DFT results

GW (G0W0 from r2SCAN) run on Sn2ZnO3 in Pmmn finished: calculated width of the largest electronic gap close to EF = 1.643 eV, calculated gap between the highest occupied and lowest unoccupied levels = 1.643 eV
DFT-r2SCAN run on Sr3TiO5 in I4/mcm, tetragonal, point defect Rb_Sr (10-fold site), substituted fraction x = 1/12 (remark: doubtful) finished: calculated width of the largest electronic gap close to EF = 3.819 eV
BEEF-vdW run on KAuTe2 in P4/mbm, Sb substituting for Te, 1 in 16 (remark: doubtful) finished: calculated width of the largest electronic gap close to EF = 0.336 eV
DFT-HSE06 run on Hg4ZnSeTe4 in I-4, tetragonal, point defect Cd_Hg, substituted fraction x = 1/12 finished: calculated width of the largest electronic gap close to EF = 0.382 eV, calculated gap between the highest occupied and lowest unoccupied levels = 0.382 eV
DFT-r2SCAN run on Ca2Ga2O5 in Ima2, orthorhombic, point defect Sb_Ca, substituted fraction x = 1/8 finished: calculated width of the largest electronic gap close to EF = 2.674 eV, calculated gap between the highest occupied and lowest unoccupied levels = 0.000 eV
DFT-HSE06 run on Ba2CuTeO6 in C2/m, monoclinic, point defect V_Ba (q = 0) (12-fold site), simulation box of 40 atoms (remark: doubtful) finished: calculated width of the largest electronic gap close to EF = 1.096 eV
DFT-HSE06 run on enargite-type copper selenophosphate, boron substituting for copper (site 1 of 2), sublattice concentration 1/12 finished: calculated width of the largest electronic gap close to EF = 0.526 eV, calculated gap between the highest occupied and lowest unoccupied levels = 0.526 eV; vs experiment: undoped Cu3PSe4 (Pmn21): band gap = 1.35 eV (optical band gap)
HSEsol run on CuHg2GaSe4 in I-42m finished: calculated width of the largest electronic gap close to EF = 0.367 eV, calculated gap between the highest occupied and lowest unoccupied levels = 0.367 eV